Computed values

formula; space group; case; theory; remark; theoretical energy band gap [eV]; lab value
maricite NaMnPO4; -; -; r²SCAN; not the ground state; 3.0; band gap = 5.18 eV (powder, UV-vis absorption)
SnGe3; P3m1; +3% shear deformation between [1-100] and [11-20]; r²SCAN+rVV10; -; 0.0; -